## rhombohedral perovskite CsGeBr3, on the r2SCAN+rVV10 structure
r2SCAN0 results
calculated direct band gap: 2.30 eV

## BiCuOSe [P4/nmm]
MS2 results
lattice parameter along the a axis: 3.896 Å
unit cell dimension c: 8.923 Å
experiment: a = 3.929, c = 8.929 Å (powder XRD)

## SbTeI [C2/m]
HSE06, corrected for spin-orbit coupling results
calculated band gap E_g: 1.16 eV
experiment: SbTeI (phase not stated): optical gap = 1.28 eV (in the basal plane, E perpendicular to c)

## BaFeSi4O10 [P4/ncc]
GGA-PBEsol results
elastic stiffness coefficient c33: 93.1 GPa
elastic stiffness coefficient c44: 18.1 GPa
elastic stiffness coefficient c66: 42.2 GPa

## MnSiO3 [P21/c]
HSE results
lattice parameter along the a axis: 9.555 Å
b lattice parameter: 9.341 Å
unit cell dimension c: 5.376 Å
beta: 101.73 deg

## perovskite KNiF3
AM05 results
lattice parameter along the a axis: 4.001 Å
experiment: a = 4.001 Å (cubic perovskite, 78 K)

## HgCr2Se4 [Fd-3m]
SCAN results
lattice parameter along the a axis: 10.787 Å
experiment: a = 10.753 Å (cubic)

## AgAsSe2 [R-3m]
HSE results
calculated band gap E_g: 0.41 eV
experiment: AgAsSe2 (rocksalt (B1), Fm-3m): band gap = 0.9 eV

## karrooite (MgTi2O5) [Cmcm], on the r2SCAN structure
RPA results
cohesive energy (E_c): 6.04 eV atom⁻¹

## Mn3Si [Fm-3m]
PBE0 results
spin magnetic moment of Mn: 4.13 μB
experiment: ordered moment = 0.19 μB (DO3, for Mn, A,C site)

## FeGa3 [P4_2/mnm], on the r2SCAN structure
HLE17 results
calculated direct band gap: 0.86 eV

## CdMoTeO6 [P-421m]
HSE06+D3 results
remark: D3 may have made this false
lattice parameter along the a axis: 5.228 Å
unit cell dimension c: 9.002 Å
experiment: a = 5.284 Å (tetragonal)

## In2BP3O12 [P6_3/m], on the r2SCAN structure
an optimally tuned hybrid with spin-orbit coupling results
calculated direct band gap: 7.97 eV

## α-FeP4, on the r2SCAN structure
PBEsol-1/2 results
calculated band gap E_g: 1.13 eV
experiment: band gap = 0.32 eV (monoclinic, 300 K, thermal gap, twice the resistivity activation energy, resistivity vs temperature)

## BaCuSeF [P4/nmm]
revPBE+D3 results
lattice parameter along the a axis: 4.180 Å
unit cell dimension c: 9.123 Å
experiment: a = 4.239, c = 9.122 Å

## La2S3 [Pnma]
PBE0 results
mean atomic volume: 25.0 Å^3/atom
experiment: volume = 25.78 Å³/atom (diffraction)